| Formula | Symmetry | System | Theory | Remark | Result | expt. |
|---|---|---|---|---|---|---|
| orthorhombic ordered Mg<sub>0.4</sub>Cd<sub>0.6</sub>Se<sub>0.2</sub>S<sub>0.2</sub>Te<sub>0.6</sub> | C222<sub>1</sub>, #20 | - | GW (G0W0 from r²SCAN) | - | computed minimum vertical band gap 2.305 eV | - |
| tetragonal Fe<sub>2</sub>Ca<sub>3</sub>O<sub>5</sub>Br<sub>2</sub> | I4/mmm, #139 | - | GGA-PBEsol | doubtful | enthalpy of formation -2.14 eV/atom | - |
| CuAgAs2N4 | I-4 | - | SOGGA | - | average volume per atom 11.8 Å^3/atom | - |
| Mg2Cu | Fm-3m | on the lattice of Mg2Ni | GGA-PBEsol | without LO-TO splitting | highest optical phonon frequency at Γ 273 cm-1 | - |
| rhombohedral ordered Al<sub>0.5</sub>Ga<sub>0.5</sub> | R-3m, #166 | - | r²SCAN | without LO-TO splitting | highest optical phonon frequency at Γ 271 cm-1 | - |
| Sc2AsTe | P63/mmc | - | r²SCAN | - | average volume per atom 22.8 Å^3/atom | - |
| monoclinic In<sub>2</sub>Si<sub>2</sub>O<sub>7</sub> | C2/m, #12 | -4.5% biaxial strain in the (010) plane, other dimensions held | HSE | - | conduction-band effective mass 0.40 m0 | - |
| 3R-TaS2 | R3m | +1% uniaxial strain along [1-100], other dimensions held | r²SCAN+D3(BJ) | - | average nearest-neighbour interatomic distance 2.468 Å; shortest S–neighbor distance in the first coordination shell 2.467 Å; d<sub>max</sub> from S to its first coordination shell 2.477 Å | - |
| Pb4SnS2Se3 | R-3m | - | r²SCAN+rVV10 | doubtful | conduction-band effective mass 0.13 m0 | - |
| KTaO3 | Cmmm | - | GGA-PBEsol | - | conduction-band effective mass 0.46 m0 | KTaO3 (Pm-3m): electron mass = 0.5 m_e (density-of-states, degenerate n-type, Schottky barrier tunnelling) |
| Ge3SSeTe | Cm | - | WC | - | enthalpy of formation -0.24 eV/atom | - |
| monoclinic Ga<sub>3</sub>BP<sub>2</sub>Sb<sub>2</sub> | Cm, #8 | - | GGA-PBEsol | doubtful: it relaxed to a cell whose proportions differ from the given one's by over 8% | enthalpy of formation -0.07 eV/atom | - |
| tetragonal Cr<sub>2</sub>V<sub>5</sub>Ti | I4/mmm, #139 | - | GGA-PBEsol | - | second-order elastic constant C<sub>44</sub> 21.93 GPa; polycrystalline longitudinal sound velocity 6.146 km/s; aggregate shear-wave velocity V<sub>S</sub> 2.377 km/s; elastic Debye temperature θ<sub>D</sub> 343.3 K | - |
| orthorhombic ordered Ge<sub>0.6</sub>Sn<sub>0.4</sub>Se<sub>0.2</sub>Te<sub>0.8</sub> | Imm2, #44 | +1% biaxial strain in the (001) plane | HSE | - | unit-cell parameter a 4.256 Å; lattice constant b 6.166 Å; length of lattice vector c 22.15 Å; ρ<sub>calc</sub> 5.970 g/cc; average nearest-neighbour interatomic distance 2.839 Å; shortest Te–neighbor distance in the first coordination shell 2.792 Å | - |
| SrMnO3 | R-3c | spins alternating (0001) planes | GGA-PBEsol | - | net magnetization 0.00 μ_B/atom | - |
| trigonal Zn<sub>3</sub>STe<sub>2</sub> | P3m1, #156 | - | PET-OMAD-S (machine-learned potential) | without LO-TO splitting | highest optical phonon frequency at Γ 314 cm-1 | - |
| Fe5Pt2PdNi2 | P4/mmm | +2.4% biaxial strain in the (100) plane | GGA-PBEsol | - | computed band gap E<sub>g</sub> 0.00 eV | - |
| CdI2-type HfSe<sub>2</sub> | - | - | PET-OMat-S (machine-learned potential) | doubtful: it includes the strain energy of another functional's geometry | enthalpy of formation -1.33 eV/atom | - |
| orthorhombic CClN | Pmmn, #59 | at 1.5 GPa | DFT-LDA | without LO-TO splitting | highest optical phonon frequency at Γ 2248 cm-1 | CClN (Pmmn) at ambient pressure: highest zone-centre phonon = 2210 cm⁻¹ (polycrystal, 78 K, Raman) |
| tetragonal Ga<sub>4</sub>V<sub>5</sub> | I4/mmm, #139 | on the lattice of V5Al4 | r²SCAN | - | average nearest-neighbour interatomic distance 2.581 Å; average of the 14 shortest interatomic distances from the Ga site 2.852 Å | - |
| Li3AsO4 | P-43n | -3% biaxial strain in the (001) plane | r²SCAN | - | strong optical absorption onset E<sub>onset</sub> at 10 μm⁻¹ 5.791 eV; reflectivity R(λ = 589 nm) 7.361 %; index of refraction n for 589 nm light 1.745; absorption index k at 589 nm 0.000; index of refraction n for 193 nm light 2.115; absorption index k at 193 nm 0.301 | - |
| Ba2CaMoO6 | I4/m | - | GGA-PBEsol | - | compression modulus 122 GPa | - |
| monoclinic Al<sub>3</sub>In<sub>3</sub>S<sub>2</sub>Te<sub>4</sub> | Cm, #8 | - | MACE-MPA-0+D3(BJ) (machine-learned potential) | without LO-TO splitting | highest optical phonon frequency at Γ 393 cm-1 | - |
| orthorhombic Ni<sub>7</sub>Co<sub>5</sub> | Cmmm, #65 | - | r²SCAN | - | enthalpy of formation -0.01 eV/atom | - |